crystal  space group  system  lab value  functional  remark  ionization potential (IP) [eV]
(112̄0) SnGeSeTe surface  R3m  8.4 Å thick film  -  revPBE  -  4.56
(112̄0) In₂GaSb₃ surface  P3m1  4.5 Å thick film  -  LDA  -  4.87
Hf₃S₄Se₂  C2/m  nanosheet, 1 ML  -  rev-vdW-DF2  -  6.10
(010) TiSiO₄ surface  Cmmm  9.4 Å thick film  -  LDA  -  7.65
GaPO4  I-4  (100) surface, 7.4 Å film  -  PBEsol  -  8.58
(112̄0) GeSi₃ surface  P3m1  hydrogen-terminated film, 3.9 Å thick  -  PBE  -  5.59
W₂Mo₂SeS₃Te₄  -  nanosheet  -  revPBE  doubtful  5.51
(101̄0) wurtzite AlP surface  P6₃mc  10.0 Å thick film  -  r²SCAN  -  5.93
(112̄0) CuPt-ordered InGaAs₂ surface  -  8.3 Å thick film  -  PBEsol  -  4.97
(110) c-BN surface  -  6.4 Å thick film  -  revTPSS  -  6.62
SnGeSSe₃  Cm  nanosheet, 1 ML  -  HSE06@PBE  doubtful  6.42
(010) Ga₃Al₂P₄As surface  Cm  5.8 Å thick film  -  HSE06@PBE  -  5.88
(101̄1) hexagonal La₂O₂S surface  P3̄m1  12.4 Å thick film  -  PBEsol  -  4.86
WMoS3Se  Cm  sheet, 1 layer  -  PBEsol  doubtful  5.89
(100) rutile TiO₂ surface  P4₂/mnm  6.9 Å thick film  TiO2 (P42/mnm): ionisation energy 7.57 eV (single crystal, (001) face, UPS work function plus XPS valence-band edge)  PBE  -  7.77
diamond (C)  -  (111) surface plane, hydrogen-terminated film, 6.2 Å thick  -  PBEsol  -  3.82
(001) Mg₂ZnO₃ surface  Immm  4.5 Å thick film  -  HSE06  -  4.88
stishovite (SiO₂)  -  (001) surface plane, 5.3 Å thick film  SiO2 (amorphous): ionisation energy 9.4 eV  LDA  -  8.19
WSSe  -  neutral S vacancy (VS) in a sheet, supercell of 36 atoms  -  PBE  doubtful  5.01
Hg2ZnTe3  Imm2  (010) surface, 20.6 Å film  -  PBE+D3  -  4.95
(101̄0) wurtzite CdTe surface  -  15.9 Å thick film  CdTe (F-43m): ionisation energy 5.8 eV  PBEsol  -  5.25
Ga2Al3Sb5  Imm2  (100) surface, 8.7 Å film  -  HSE06  -  5.16
InGa2Se3  -  sheet  -  PBE  -  5.61
(001) NaCl-type BaS surface  -  19.3 Å thick film  BaS (cubic, Fm-3m): ionisation energy 4.9 eV (298 K, photoelectric threshold)  PBE  -  4.24
In5GaSe6  Cm  sheet, 2 layers  -  PBE+D3(BJ)  doubtful  5.54
2H-WS₂  -  nanosheet, 1 ML  WS2 (R3m): ionisation energy 5.74 eV (film, 1 layer)  LDA  -  5.95
SrBr2  Pnma  (100) surface, 5.8 Å film  -  PBEsol  -  7.22
(112̄0) SnGe surface  R3̄m  hydrogen-terminated film, 8.8 Å thick  -  BLYP  -  4.35
Al₂SeS  -  nanosheet  -  r²SCAN  -  5.44
(0001) alpha-quartz GeO₂ surface  P3₁21  7.6 Å thick film  -  PBEsol  -  8.23
ilmenite NaSbO3  R-3  (11-20) surface, 8.0 Å film  -  r²SCAN  -  7.21
(010) GeSi₂N₄ surface  P2₁/m  4.4 Å thick film  -  PBE  -  5.75